{"compound": "Ba2InTaO6", "space_group": "Fm-3m", "method": "HSE06", "theoretical Eg^dir [eV]": 5.96}
{"compound": "ScY₂N₃", "space_group": "P-3m1, No. 164", "method": "HSE06", "theoretical Eg^dir [eV]": 1.64}
{"compound": "MoSi2-type Al₂Os", "method": "HSEsol", "theoretical Eg^dir [eV]": 2.09, "theoretical band gap including spin-orbit coupling [eV]": 1.02, "calculated density [g/cm³]": 9.99, "decomposition energy ΔEd (compound minus competing phases) [meV/atom]": -106}
{"compound": "TiMgN₂", "space_group": "R-3m, No. 166", "method": "SCAN", "theoretical Eg^dir [eV]": 1.74}
{"compound": "SbTeBr", "space_group": "P3m1, No. 156", "method": "HSE06", "theoretical Eg^dir [eV]": 1.28}
{"compound": "Y2S3", "space_group": "Pnma", "method": "HSE06", "theoretical Eg^dir [eV]": 1.45, "expt.": "Y2S3 (monoclinic, P21/m): band gap 2.58 eV"}
{"compound": "VHfF₆", "space_group": "Fm-3m, No. 225", "method": "HSE06", "theoretical Eg^dir [eV]": 4.08}
{"compound": "SnRb₂Te₄", "space_group": "P2₁/c, No. 14", "method": "HSEsol", "theoretical Eg^dir [eV]": 1.91, "calculated density [g/cm³]": 4.56, "decomposition energy ΔEd (compound minus competing phases) [meV/atom]": 19}
{"compound": "TaTlS₃", "space_group": "Pnma, No. 62", "method": "HSE06+D3", "theoretical Eg^dir [eV]": 0.74, "calculated density [g/cm³]": 7.28, "decomposition energy ΔEd (compound minus competing phases) [meV/atom]": -10, "expt.": "band gap 0.78 eV (chain structure of edge-sharing double octahedra, powder, optical measurement)"}
{"compound": "θ-Al₂O₃", "method": "HSE06", "theoretical Eg^dir [eV]": 6.92, "expt.": "Al2O3 (corundum, R-3c): band gap 9.1 eV (300 K, normal-incidence specular reflectance)"}
{"compound": "HgNaPO₄", "space_group": "Cmcm, No. 63", "method": "HSE06", "theoretical Eg^dir [eV]": 3.64}
{"compound": "FeCu₂I₄", "space_group": "I-42m, No. 121", "method": "HSE06", "theoretical Eg^dir [eV]": 2.60, "calculated density [g/cm³]": 4.97, "decomposition energy ΔEd (compound minus competing phases) [meV/atom]": 7}
{"compound": "zircon (ZrSiO₄)", "method": "HSE06", "theoretical Eg^dir [eV]": 6.73}
{"compound": "Th3N4", "space_group": "R-3m", "method": "HSE06", "theoretical Eg^dir [eV]": 2.86}
{"compound": "ordered CdSe₀.₇₅S₀.₂₅", "space_group": "Pmn2₁, No. 31", "method": "HSE06", "theoretical Eg^dir [eV]": 1.72, "theoretical band gap including spin-orbit coupling [eV]": 1.62}
{"compound": "CdZrP₂O₈", "space_group": "C2/m, No. 12", "method": "HSE06", "theoretical Eg^dir [eV]": 5.80, "calculated density [g/cm³]": 4.06, "decomposition energy ΔEd (compound minus competing phases) [meV/atom]": 35}
{"compound": "CaSbO₂I", "space_group": "P2₁/m, No. 11", "method": "r²SCANh", "theoretical Eg^dir [eV]": 4.30, "calculated density [g/cm³]": 4.81, "decomposition energy ΔEd (compound minus competing phases) [meV/atom]": 15}
{"compound": "Li4B2O5", "space_group": "Pca21", "method": "HSE06", "theoretical Eg^dir [eV]": 6.34}
{"compound": "CsTe₄", "space_group": "P2₁/c, No. 14", "method": "r²SCANh", "theoretical Eg^dir [eV]": 1.14, "theoretical band gap including spin-orbit coupling [eV]": 1.01, "calculated density [g/cm³]": 5.02, "decomposition energy ΔEd (compound minus competing phases) [meV/atom]": -6}
{"compound": "GaGd₃O₆", "space_group": "Cmc2₁, No. 36", "method": "HSE06", "theoretical Eg^dir [eV]": 5.41, "theoretical band gap including spin-orbit coupling [eV]": 5.24}
{"compound": "CaSi₂O₅", "space_group": "P-1, No. 2", "method": "HSE06", "theoretical Eg^dir [eV]": 7.18}
{"compound": "Mg₂BaO₃", "space_group": "Immm, No. 71", "method": "HSE06", "theoretical Eg^dir [eV]": 4.93}
{"compound": "Fe₄ZnMgO₈", "space_group": "F-43m, No. 216", "method": "r²SCAN+U", "theoretical Eg^dir [eV]": 1.93}
{"compound": "beta-SnSe", "space_group": "Cmcm", "method": "HSE06", "theoretical Eg^dir [eV]": 0.72, "theoretical band gap including spin-orbit coupling [eV]": 0.45, "expt.": "SnSe (Pnma): band gap 0.9 eV (approximate); SnSe (orthorhombic layered Pmcn, Pnma): smallest direct gap 1.05 eV (300 K, polarised white-light reflection/transmission)"}
{"compound": "AgVCl5", "space_group": "P-1", "method": "HSE06", "theoretical Eg^dir [eV]": 2.03, "calculated density [g/cm³]": 2.73, "decomposition energy ΔEd (compound minus competing phases) [meV/atom]": 42}
{"compound": "SrB₂O₄", "space_group": "Pbcn, No. 60", "method": "HSE06", "theoretical Eg^dir [eV]": 6.93, "theoretical band gap including spin-orbit coupling [eV]": 6.83}
{"compound": "ilmenite AgSbO₃", "method": "HSE06", "theoretical Eg^dir [eV]": 1.85, "expt.": "AgSbO3 (Fd-3m): optical gap 2.3 eV (at room temperature, by spectroscopic ellipsometry, on a polished pressed pellet)"}
{"compound": "LiBeN", "space_group": "P21/c", "method": "HSE06", "theoretical Eg^dir [eV]": 4.17}
{"compound": "GaDy₃S₆", "space_group": "Cmc2₁, No. 36", "method": "HSE06", "remark": "4f levels left out", "theoretical Eg^dir [eV]": 3.02, "expt.": "band gap 2.8 eV (powder, optical absorption edge)"}
{"compound": "SnZrO₄", "space_group": "P2/c, No. 13", "method": "HSE06", "theoretical Eg^dir [eV]": 5.41}
{"compound": "Bi₂GeTe₄", "space_group": "R-3m, No. 166", "method": "r²SCAN+D4", "theoretical Eg^dir [eV]": 0.94, "expt.": "band gap 0.18 eV"}
{"compound": "La₂PbBr₂", "space_group": "R-3m, No. 166", "method": "HSE06", "theoretical Eg^dir [eV]": 0.83, "theoretical band gap including spin-orbit coupling [eV]": 0.19}